First-principles data

ZnFeMnW (space group F-43m, no. 216); LDA; net magnetic moment μ 0.17 μB/atom
SnSiC2 (space group R3m); r2SCAN+rVV10 (remark: without LO-TO splitting); highest optical phonon frequency at Γ 876 cm-1
tellurium(IV) oxide (TeO2) (space group P42/mbc, no. 135); rev-vdW-DF2 (remark: doubtful: two programs disagree under rev-vdW-DF2); calculated Eg 3.27 eV; vs experiment: TeO2 (amorphous): optical gap 3.79 eV (bulk glass)
Pb5SrTe6 (space group C2/m, no. 12), ε_biax = +3% in the (001) plane; HSE06; longest Sr–neighbour distance in the first coordination sphere 3.351 Å; strain perpendicular to the (001) plane -3.160 %
AlCuNi (space group Imma, no. 74); r2SCAN; density 6.664 g/cc; average nearest-neighbor distance 2.437 Å; lattice parameter a 4.594 Å; b lattice parameter 5.070 Å; cell parameter along the c axis 6.385 Å; ⟨d⟩ from the Ni site to its 16 NNs 2.804 Å
Cd2Au2La (space group I4/mmm, no. 139); MACE-MPA-0 (machine-learned potential); lowest Γ-point phonon frequency excluding acoustic modes (imaginary reported as negative) 43.03 cm-1
Zr2TiSi2 (space group P4/mbm); PBEsol; ΔHf -0.92 eV atom⁻¹
IrCe2Ge (space group P21/m, no. 11); PBEsol; net magnetic moment μ 0.12 μB/atom
Sn3Ca (space group Pm-3m, no. 221); MACE-MPA-0 (machine-learned potential); volume per atom 27.2 Å3/atom; vs experiment: volume 26.49 Å³/atom (diffraction)
NbV4Rh (space group F-43m), -3% uniaxial strain along [001]; HSE06; electronic density of states near the Fermi level (within about 0.2 eV) 0.812 states/eV per atom; elastic strain energy 6.945 meV atom⁻¹; longitudinal stress in uniaxial tension (+) or compression (−) -5.169 GPa
BiMnLiO (space group Pmma, no. 51); r2SCAN; volume per atom 17.6 Å3/atom
Sc2Mn2Ga2C (space group C2/m), -1.6% biaxial strain in the (001) plane; r2SCAN; longest Mn–neighbour distance in the first coordination sphere 1.818 Å; strain perpendicular to the (001) plane 1.231 %
InSbF6 (space group C2/m, no. 12), under uniaxial strain of -3% in the [100] direction; PBEsol (remark: doubtful); electron effective mass 0.59 mₑ
Ba2BiTaO6 (space group C2/m), -1.5% biaxial strain in the (010) plane; r2SCAN; directionally averaged hole effective mass (harmonic mean) 0.399 mₑ; elastic strain energy 6.114 meV atom⁻¹; ⟨σ∥⟩ (tension positive) -3.991 GPa
Ba2Sr2SnS5 (space group P1), P1 order with 44% unlike pairs; HSE06 (remark: doubtful: it includes the strain energy of another functional's geometry); energy per atom referenced to the Cm atomic arrangement -15.73 meV atom⁻¹
C8H16N2O8S2 (space group P-1), at 1.5 GPa; r2SCAN+D3(BJ) (remark: doubtful); electron effective mass 3.88 mₑ